According to DFT-LDA, rs-ZnO with 25 cation% Cd (0 GPa, Zn36Cd12O48 quasirandom supercell, single configuration) (remark: not checked against measurements) has a lattice constant a of 4.332 Å.
According to r2SCAN+rVV10, Ca-Si co-doped h-BN-like GaN (16.7% Ca, 16.7% Si of cation sites), constrained to be planar (0 GPa, Ga32Ca8Si8N48 quasirandom supercell, single configuration) (remark: not checked against measurements) has a lattice constant a of 3.388 Å and a lattice constant c of 4.676 Å.
At the DFT-LDA level, B1-phase GaN with Zn occupying 8.33% and Hf occupying 8.33% of cation sites (0 GPa, Ga40Zn4Hf4N48 quasirandom supercell, single configuration) (remark: not checked against measurements) shows a lattice constant a of 4.228 Å.
At the r2SCAN meta-GGA level, the Ti-Pt compound TiPt8 (space group I4/mmm) shows a lattice constant a of 8.355 Å and a lattice constant c of 3.909 Å. Experimentally, it has a = 8.312, c = 3.897 Å (diffraction).